1. FeB-type LaSi in Pnma, (010) surface: DFT (r2SCAN) E_surf 0.9 J m-2
2. Mo in Im-3m: DFT (LDA) compression modulus 294 GPa; vs experiment: bulk modulus = 261 GPa (bcc)
3. orthorhombic MoTiB in Cmcm, (111) face: r2SCAN+rVV10 E_surf 3.2 J m-2
4. tetragonal Al2SbP in P-4m2: DFT (r2SCAN) total (electronic + ionic) dielectric constant ε0 for screening of a point charge 10.8
5. tetragonal GaMg in I41/a: DFT (r2SCAN) average volume per atom 19 Å³ per atom; vs experiment: volume = 19.16 Å³/atom (diffraction)
6. cubic TaAg3S4 in P-43m, (100) face: DFT (r2SCAN) (remark: may be polar) E_surf 0.5 J m-2
7. Ta3Te4S2 in C2/m: r2SCAN+rVV10 average volume per atom 25 Å³ per atom
8. Dy4CrGa12 in Im-3m: DFT (r2SCAN) mass density 8.07 g/cm^3, formation energy ΔEcp relative to the most competing phases 19 meV per atom, total DOS at the Fermi energy 0.31 per eV per atom
9. monoclinic Zr8N7 in C2/m: DFT-PBEsol compression modulus 242 GPa
10. cubic Sn3Ag4Se8 in P4132, (100) face: r2SCAN+rVV10 IP 5.4 eV
11. ZrGe in Cmcm: DFT (r2SCAN) shear modulus of elasticity 72 GPa, E-modulus 182 GPa
12. cubic BiGa8Pd16Zr7 in Fm-3m: DFT (r2SCAN) (remark: with spin-orbit coupling) formation energy ΔEcp relative to the most competing phases 92 meV per atom
13. trigonal Nb18Ti5FeO36 in P3: r2SCAN+U (remark: the magnetic order is undecided) net spin moment 0.1 μB per atom
14. orthorhombic CuSm2CsSe4 in Cmcm, gap: HSE06, wavelength: 589, thickness: 500: r2SCAN with independent particles and HSE06's gap absorption coefficient at 589 nm 0.90 per μm, theoretical maximum solar cell efficiency for a film 500 nm thick 13.1 %, ion-clamped dielectric constant within the independent-particle approximation (IPA) 6.26
15. monoclinic Hf4C2O in C2/m, (100) face: the study of adsorption in HSE06+D4 (starting from r2SCAN's structures) adsorption energy of hydrogen from HSE06 with the D4 dispersion correction -1.61 eV
16. tetragonal MoNb5 in P4/mmm: DFT (r2SCAN) compression modulus 188 GPa
17. rhombohedral Mo2W3Nb2 in R-3m: DFT (r2SCAN) formation energy -0.1 eV/atom
18. monoclinic Ta3ScN6 in P21/m: DFT (r2SCAN) net spin moment 0.0 μB per atom
19. monoclinic ZrCuAgTe3 in C2/m: DFT (r2SCAN) shear modulus of elasticity 20 GPa, E-modulus 51 GPa
20. hexagonal Al3OsCa2 in P63/mmc: DFT (r2SCAN) shear modulus of elasticity 56 GPa, E-modulus 136 GPa
21. hexagonal GaCr2N in P63/mmc, (10-13) face: DFT (r2SCAN) work function Φ 4.6 eV
22. trigonal In16CoSi15O48 in P312, (110) face: DFT (r2SCAN) E_surf 1.0 J m-2
23. rhombohedral Rh3NiCa2 in R-3m, (0001) face, NSP calculation: DFT (r2SCAN) E_surf 1.4 J m-2
24. monoclinic Sn3Rb2Br8 in C2/m: r2SCAN+rVV10 formation energy -1.2 eV/atom